First-principles data

* Nb3V3Ir2 (R32): DFT-LDA cell volume per atom 15 Å³ per atom
* Ga3 N1 P1 Sb1 (No. 156): MACE-MPA-0 (machine-learned potential) incompressibility 58 GPa
* ordered Sn0.6Ge0.2Si0.2 (No. 160): HSE06 hybrid DFT calculated band gap 0.0 eV
* ordered Cd0.25Zn0.75S0.25Se0.75 (No. 8): DFT (PBEsol) (remark: doubtful) one-third of the trace of the high-frequency dielectric tensor 7.251, long-wavelength index of refraction (isotropic average) 2.693
* Br3 Cl1 Ir1 (No. 9): r2SCAN+D3(BJ) enthalpy of formation -0.5 eV atom⁻¹
* Pd1 Sc1 Zn1 (No. 63): OFR2 (remark: doubtful: it includes the strain energy of another functional's geometry) enthalpy of formation -0.7 eV atom⁻¹
* Cd1 Rh1 Ru1 Sn1 (No. 216): PET-OMat-S (machine-learned potential) (remark: without LO-TO splitting) ω_max(Γ) 184 cm^-1
* In1 Ni2 Pd1 (No. 123): AM05+SOC electronic density of states near the Fermi level (within about 0.2 eV) 1.050 states/eV per atom, largest atomic spin magnetic moment 0.290 μ_B, largest magnitude of the atomic orbital moment μ_L 0.028 μ_B
* CaZn3O4 (P-43m): DFT (PBEsol) harmonic average of the effective mass of holes over crystal directions 0.882 m0, Hill shear modulus 28.57 GPa, isotropic Young's modulus in the Voigt–Reuss–Hill (VRH) scheme 79.61 GPa, C11 146.3 GPa, C12 113.3 GPa
* Bi3 Rb3 S1 Se3 Te2 (No. 8), keeping the K3Bi3Te2SSe3 lattice: DFT (PBEsol) wavenumber of the lowest-lying optical phonon at the Brillouin zone centre (negative if imaginary) 46.21 cm^-1
* Ra1 S1 Sr1 Te1 (No. 160): PET-MAD-S 1.6 (machine-learned potential) wavenumber of the lowest-lying optical phonon at the Brillouin zone centre (negative if imaginary) 59.25 cm^-1
* Sn3SeS5 (P3m1), +0.75% biaxial strain in the (0001) plane: vdW-DF-cx calculated band gap 0.9 eV
* SnGeO4 (I41md): RPA@r2SCAN enthalpy of formation -1.9 eV atom⁻¹
* delafossite AgAlO2 (R-3m), +1.6% biaxial strain in the (0001) plane, other dimensions held: DFT-LDA calculated smallest valence-to-conduction band gap at the same k-point 2.821 eV
* ordered Ba1.5Sr0.5MgAs2 (No. 8): DFT (PBEsol) enthalpy of formation -1.1 eV atom⁻¹
* Ga1 P1 S2 Se1 Te1 (No. 1): SCAN+rVV10 harmonic average of the effective mass of holes over crystal directions 0.623 m0
* Al4 Au1 Ga2 La1 (No. 123): HSE06 hybrid DFT calculated band gap 0.0 eV
* Bi2 S1 Sn2 Te4 (No. 8): SevenNet-l3i5 (machine-learned potential) frequency of the highest optical mode at Γ in the computed cell 172.3 cm^-1
* Ta6NiPt (Pm-3): PET-OMat-S (machine-learned potential) cell volume per atom 17 Å³ per atom
* L10 VPt: r2SCAN meta-GGA cell volume per atom 14 Å³ per atom; vs lab value: volume = 14.08 Å³/atom (diffraction)
* B2 RhAl (Pm-3m), -1% biaxial strain in the (111) plane: HSE06 hybrid DFT wavenumber of the lowest-lying optical phonon at the Brillouin zone centre (negative if imaginary) 275.2 cm^-1
* wurtzite CdSe, biaxially strained by +1.6% in the (11-20) plane: PET-OMAD-S (machine-learned potential) strain energy 3.026 meV atom⁻¹, half-trace of the in-plane stress tensor (compression negative) 1.113 GPa
* Nb5 S6 Ta1 (No. 162): DFT-LDA cell volume per atom 15 Å³ per atom
* Y4InAl2N7 (R3m), on the lattice of Sc4InAl2N7: PBEsol0 calculated smallest valence-to-conduction band gap at the same k-point 2.610 eV